Computed values

Task: estimate the MGGAC result for the (100) surface of CsAgCl2 (P4/nmm) (5.0 Å film).
Answer: calculated band gap 3.75 eV
In experiments on bulk CsAgCl2 (Cmcm), the band gap is 4.17 eV (powder, UV-vis absorption).

Q: What does GGA-PBEsol give for a neutral Nb-on-W antisite in Nb2WMo3 (Cmmm) (36-atom cell)?
A: The density of states within about 0.4 eV of the Fermi level is 0.548 states/eV per atom.